DFT results

Formula  Symmetry  Case  Functional  Remark  Result  experiment
monoclinic PbGeSi2O8  C2, No. 5  -  HSE06@PBE  -  calculated lowest direct bandgap 3.730 eV  -
AsSbSTe2  -  2D sheet, biaxial in-plane strain ε = -1%  PBE0@PBE  -  valence band maximum below the vacuum level 5.33 eV  -
Al4HfZrC5  R3m  -0.75% uniaxial strain along [11-20]  PBE  -  volume per atom 12.0 Å³/atom  -
hexagonal Hf2N2S  P63/mmc, No. 194  -  PBEsol  -  bulk modulus 180 GPa  -
CdZnV2S7  C2  -  PBE  doubtful  mh* (harmonic average over directions) 1.086 m_0  -
ZrTiO4  I41/a  -  HSE06  -  calculated bandgap 4.84 eV  ZrTiO4 (alloy, Pbcn): band gap = 3.65 eV (diffuse reflectance at room temperature)
CoFe3  P4/mmm  -  PBEsol  -  N(E) within ~0.2 eV of EF 0.650 states/eV per atom; Fermi-surface average of vF 3.231 10⁵ m/s; spin polarisation of the electronic states near the Fermi level -1.15 %; maximum site-projected spin moment 2.526 μB  -
rhombohedral PbSnSbBi  R3m, No. 160  external pressure of 1 GPa  PBE  -  N(E) within ~0.2 eV of EF 0.542 states/eV per atom; Fermi-surface average of vF 7.041 10⁵ m/s  -
monoclinic Ti4SiGe3  Cm, No. 8  -  PBE  -  E_f -0.44 eV atom⁻¹  -
hexagonal TiO2 (titanium dioxide)  P6222, No. 180  biaxially strained by -3% in the (11-20) plane  HSE06  -  calculated lowest direct bandgap 5.279 eV  unstrained TiO2 (anatase, I41/amd): smallest direct gap = 3.98 eV (experiment quoted from earlier work)
cubic diamond (carbon)  -  biaxially strained by +0.5% in the (001) plane  Tersoff (force field)  -  volume per atom 5.7 Å³/atom  unstrained C (Fd-3m): volume = 5.67 Å³/atom (303 K, diffraction)
CuAu-ordered Ga2SbAs  -  biaxially strained by -1.6% in the (110) plane  MACE-MPA-0 (machine-learned potential)  -  E_strain 3.040 meV per atom; direction-averaged in-plane stress σip (positive for tension) -1.150 GPa  -
cubic Gd3La5Ir2Pb2 intermetallic  F-43m, No. 216  -  PBE+U  -  volume per atom 30.4 Å³/atom  -
orthorhombic Ta2O5 (tantalum pentoxide)  Pbam, No. 55  -  SevenNet-l3i5+D3(BJ) (machine-learned potential)  -  volume per atom 17.0 Å³/atom  Ta2O5 (Pmmm): volume = 12.73 Å³/atom (diffraction)
2H-molybdenum ditelluride  -  biaxially strained by +1.5% in the (0001) plane  LDA  -  electron effective mass m* 0.53 m_0  -
antiperovskite Sc3BPb  -  -  PBEsol  -  a-axis lattice constant 4.630 Å; density ρ 5.902 g/cm3; nearest-neighbor distance averaged over all atoms 2.507 Å  a = 4.622 Å (diffraction)
YSn3  Fm-3m  -  WC  -  N(E) within ~0.2 eV of EF 0.709 states/eV per atom; Fermi-surface average of vF 6.121 10⁵ m/s  -
Sc7AlN8  R-3m  -  PET-OMat-S (machine-learned potential)  -  VRH shear modulus G 143.5 GPa; VRH Young's modulus 346.8 GPa; elastic tensor component C11 399.3 GPa; elastic tensor component C12 108.3 GPa; elastic tensor component C13 86.27 GPa; elastic tensor component C33 426.6 GPa  -
WMo2C3  P-6m2  +1% uniaxial strain along [1-100]  r2SCAN  -  a-axis lattice constant 2.935 Å; cell length c 8.472 Å; density ρ 10.88 g/cm3; nearest-neighbor distance averaged over all atoms 2.198 Å; minimum first-shell distance around C 2.197 Å; longest center-to-vertex distance in the C coordination polyhedron 2.209 Å  -
cubic zirconium vanadium carbide Zr3VC4  Pm-3m, No. 221  biaxially strained by +2% in the (110) plane  LDA  -  N(E) within ~0.2 eV of EF 0.349 states/eV per atom; E_strain 15.76 meV per atom; direction-averaged in-plane stress σip (positive for tension) 10.49 GPa  -
tetragonal CoCuAl2 intermetallic  P4/mmm, No. 123  -  EAM (force field)  -  volume per atom 13.4 Å³/atom  -
hexagonal K3P (potassium phosphide)  P63/mmc, No. 194  -  PBE  without LO-TO splitting  top zone-centre optical mode 165 cm^-1  -
monoclinic InAl3SbAs3  Cm, No. 8  -  PBEsol  -  longitudinal sound velocity vl (polycrystalline) 4.927 km s⁻¹; aggregate shear-wave velocity VS 2.735 km s⁻¹; Debye temperature from elastic constants 307.8 K  -
hexagonal La3AgSiS7  P63, No. 173  -  PBE+D3(BJ)  -  calculated lowest direct bandgap 2.059 eV  -